First-principles data

Crystal & Space group & Case & observed & Theory & Result \\
\hline
ordered Mg$_{0.75}$Zn$_{0.25}$Se & #123 & - & - & r2SCAN & density 4.711 g/cm³; mean distance to the nearest neighbour 2.688 Å; lattice constant a 3.839 Å; lattice constant c 10.86 Å; mean distance from the Se site to its 6 nearest neighbours 2.715 Å \\
Cs$_{2}$PtF$_{6}$ (cesium hexafluoroplatinate(IV)) & #225 & - & - & r2SCAN & volume 20.3 Å³ per atom \\
1T-VSe2 & P-3m1 & -1% uniaxial strain along [0001] & - & r2SCAN+D3(BJ) & mean transverse strain 0.140 % \\
CsHSe & #11 & - & - & PBEsol & volume 32.4 Å³ per atom \\
ordered Cs$_{0.25}$K$_{0.75}$H & #139 & +1.6% biaxial strain in the (001) plane & - & PBEsol & lowest optical phonon at the zone centre (negative if imaginary) 57.76 cm⁻¹; mean electronic relative permittivity 2.958; long-wavelength refractive index (mean over directions) 1.720; birefringence (extraordinary less ordinary index) -0.008 \\
Mn$_{3}$Si (trimanganese silicide) & #123 & - & Mn3Si (Fm-3m): volume = 11.67 Å³/atom (diffraction) & MACE-MPA-0 (machine-learned potential) & volume 10.9 Å³ per atom \\
ZnAg$_{2}$SiS$_{2}$Te$_{2}$ & #42 & - & - & r2SCAN & lowest optical phonon at the zone centre (negative if imaginary) 31.87 cm⁻¹ \\
AuRbSe & #63 & on the lattice of CsAuSe & - & r2SCANh & calculated smallest direct gap 2.853 eV \\
hexagonal Pd$_{2}$Ge & #189 & -3% biaxial strain in the (0001) plane & - & PBEsol & density of states within about 0.2 eV of the Fermi level 0.219 states/eV per atom; energy relative to the unstrained cell 8.933 meV/atom; mean in-plane stress, positive in tension -3.603 GPa \\
PbCuPtMg & #216 & - & - & PBEsol & density of states within about 0.2 eV of the Fermi level 0.285 states/eV per atom; mean Fermi velocity 8.219 10⁵ m/s; elastic constant C11 96.74 GPa; elastic constant C12 101.3 GPa; elastic constant C44 34.26 GPa \\
Mo$_{4}$NbZr & #164 & - & - & r2SCAN+rVV10 & volume 16.7 Å³ per atom \\
ordered In$_{0.75}$Al$_{0.25}$P$_{0.5}$As$_{0.5}$ & #38 & +1.5% uniaxial strain along [001], other dimensions held & - & PBEsol & calculated band gap 0.40 eV \\
Ti$_{2}$HfBa$_{3}$P$_{6}$ & #12 & - & - & PET-MAD-S 1.6 (machine-learned potential) & shear modulus (Hill average) 49.80 GPa; Young's modulus (Hill average) 122.1 GPa; highest zone-centre vibration of the computed cell 336.5 cm⁻¹; energy of mixing from BaTiP2 and BaHfP2 in the R-3m structure 4.049 meV/atom; Poisson's ratio (Hill average) 0.226; longitudinal speed of sound in a polycrystal 5.224 km/s \\
AgKF$_{2}$ & #166 & - & - & HSE06 & calculated band gap 4.09 eV \\
Mg2CdZnTe4 & P-4m2 & at 3 GPa & - & LDA & volume 29.3 Å³ per atom \\
SnInCa$_{2}$ & #123 & - & - & PBEsol & volume 26.9 Å³ per atom \\
ordered Ge$_{0.6}$Si$_{0.4}$ & #166 & +1.5% biaxial strain in the (0001) plane & - & r2SCAN & strain normal to the (0001) plane -0.508 % \\
ZnTi$_{2}$Ge$_{3}$ & #38 & +1% biaxial strain in the (100) plane & - & HSE12s & volume 15.8 Å³ per atom \\
ordered Cd$_{0.75}$Zn$_{0.25}$S$_{0.25}$Te$_{0.75}$ & #38 & - & - & r2SCAN & volume 30.9 Å³ per atom \\
Ca3BPO3 & P63/mmc & - & - & PET-MAD-S 1.6 (machine-learned potential) & lowest optical phonon at the zone centre (negative if imaginary) 87.82 cm⁻¹; mean lattice thermal conductivity at 300 K 3.212 W/(m K); lattice thermal conductivity across the c axis at 300 K 3.171 W/(m K); lattice thermal conductivity along the c axis at 300 K 3.296 W/(m K); mean lattice thermal conductivity at 300 K with a single isotope of each element 3.247 W/(m K) \\
L12 Pt$_{3}$Cr & - & +1.5% biaxial strain in the (110) plane & unstrained Pt3Cr (Cu3Au type, Pm-3m): saturation moment per atom = 0.545 μB (0 K, ordered state) & PBEsol & net magnetic moment 0.66 μB per atom \\
AlInScHf & #139 & - & - & PET-OMat-S (machine-learned potential) & elastic constant C44 65.68 GPa; Poisson's ratio (Hill average) 0.282; longitudinal speed of sound in a polycrystal 4.358 km/s; transverse speed of sound in a polycrystal 2.400 km/s; elastic Debye temperature 290.7 K \\
Ca2N2Cl & C2/c & - & - & PET-OMAD-S (machine-learned potential) & shear modulus (Hill average) 24.65 GPa; Young's modulus (Hill average) 63.80 GPa; Poisson's ratio (Hill average) 0.294; longitudinal speed of sound in a polycrystal 5.405 km/s; transverse speed of sound in a polycrystal 2.919 km/s; elastic Debye temperature 381.1 K \\
GeBiO$_{2}$I & #107 & - & - & rMGGAC & onset of strong absorption (10 per μm) 3.510 eV; reflectance at 589 nm 20.54 %; refractive index at 589 nm 2.658; extinction coefficient at 589 nm 0.000; refractive index at 193 nm 1.704; extinction coefficient at 193 nm 2.000 \\
SrRhZn & P-6m2 & - & - & PBEsol+DMFT & largest lasting moment of a d shell in the paramagnet 0.015 μB; largest instantaneous moment of a d shell 0.920 μB; mass enhancement of the quasiparticles 1.061 \\
ordered ZnSe$_{0.25}$S$_{0.5}$Te$_{0.25}$ & #82 & - & - & r2SCAN & lowest optical phonon at the zone centre (negative if imaginary) 74.12 cm⁻¹; mean electronic relative permittivity 6.346; long-wavelength refractive index (mean over directions) 2.519; birefringence (extraordinary less ordinary index) 0.012 \\
AuSr$_{2}$As & #160 & - & - & B1WC & calculated band gap 0.92 eV \\
SnCoLa$_{3}$ & #221 & - & - & HSE06 & volume 29.4 Å³ per atom \\
LiNbO3-type MgTiO3 & R3c & - & MgTiO3 (geikielite (hexagonal), R-3): refractive index = 2.19 (mean index) & r2SCAN+D3(BJ) & lowest optical phonon at the zone centre (negative if imaginary) 253.9 cm⁻¹; mean electronic relative permittivity 4.709; long-wavelength refractive index (mean over directions) 2.170; birefringence (extraordinary less ordinary index) -0.109 \\
ScLaNa$_{2}$SeS$_{3}$ & #6 & +2% biaxial strain in the (010) plane, other dimensions held & - & WC & energy relative to the unstrained cell 5.936 meV/atom; mean in-plane stress, positive in tension 1.937 GPa \\
ordered Ga$_{0.4}$Al$_{0.6}$Sb & #44 & - & - & r2SCAN+rVV10 & calculated band gap 1.10 eV \\
Sc$_{2}$Si$_{3}$ & #44 & - & - & LDA & formation energy -0.61 eV per atom \\